DFT results

Task: estimate the LDA result for ordered Ge0.25Si0.75 (space group R3m).
Answer: volume 20.1 Å³/atom

Q: What does PBE+U give for ScV3FeO8 (space group Cmc21)?
A: The largest spin moment on one atom is 4.220 μB.

Q: What does PBEsol give for Ca1 O6 Sr2 W1 (space group P2_1/c)?
A: The lattice constant a is 5.736 Å, the lattice constant b is 5.873 Å, the lattice constant c is 9.965 Å, the density is 5.979 g/cm³, the mean distance to the nearest neighbour is 2.078 Å and the β of the conventional cell is 125.0 °.
As measured, Ca1 O6 Sr2 W1 (P21/c) has a = 5.77, b = 5.854 Å (powder X-ray diffraction, on the paper's own axes).

Q: What does PBEsol give for Ca1 Ga2 O6 Sn1 (space group R-3) (at 3 GPa)?
A: The mean electron effective mass is 0.35 m_e.

Q: What does PBE give for Ru6 Si4 Sr1 Ti1 (space group P6/mmm)?
A: The density of states within about 0.4 eV of the Fermi level is 0.916 states/eV per atom.

Q: What does rVV10 give for Hf3 Se5 Te3 W1 (space group P3m1)?
A: The volume is 26.5 Å³/atom.

Task: estimate the r2SCAN result for Lu1 O7 Sc1 Si2 (space group C2) (+3.6% biaxial strain in the (100) plane) (remark: doubtful).
Answer: hole mass (harmonic mean over directions) 3.731 m_e

Task: estimate the PBEsol result for Ge1 Pd1 Pt7 Si7 (space group Pm) (+3% biaxial strain in the (001) plane).
Answer: longest distance from Si to its first shell of neighbours 2.993 Å and strain normal to the (001) plane -2.906 %

Q: What does MACE-MPA-0 (machine-learned potential) give for Ba2 N2 Zn1 (space group I4/mmm) (remark: without LO-TO splitting)?
A: The highest zone-center phonon frequency is 635 cm-1.

Task: estimate the PET-OMat-S (machine-learned potential) result for MnP-type CrAs (-1.6% biaxial strain in the (100) plane).
Answer: volume 14.9 Å³/atom
Experimentally, unstrained CrAs (Pnma) has a volume of 15.57 Å³/atom (diffraction).

Task: estimate the PBE result for Cu1 Ga1 S1 Se1 (space group Cc) (+1.2% biaxial strain in the (100) plane).
Answer: longest distance from Se to its first shell of neighbours 2.483 Å and strain normal to the (100) plane -0.763 %

Q: What does HSE06 give for Co1 Fe1 Li2 O4 (space group I-4m2)?
A: The largest spin moment on one atom is 3.940 μB.

Q: What does PBE give for Bi3 Sb1 (space group R3m) (+1.5% biaxial strain in the (0001) plane)?
A: The theoretical band gap is 0.00 eV.

Q: What does MACE-MPA-0 (machine-learned potential) give for Ca2 O6 Ru1 Ta1 (space group I4/m) (remark: without LO-TO splitting)?
A: The highest zone-center phonon frequency is 787 cm-1.

Task: estimate the LDA result for ordered Sn0.75Si0.25O2 (space group Cmmm) (at 10 GPa).
Answer: mean electron effective mass 0.25 m_e

Task: estimate the HSE06@PBE result for FeSi-type RuSi (space group P213) (+1.2% biaxial strain in the (001) plane) (remark: doubtful: the step to a band edge, which was taken from another method's bands, may not hold here).
Answer: theoretical smallest direct gap 0.444 eV
In the lab, unstrained RuSi (P213) shows a band gap of 0.31 eV (activated resistivity).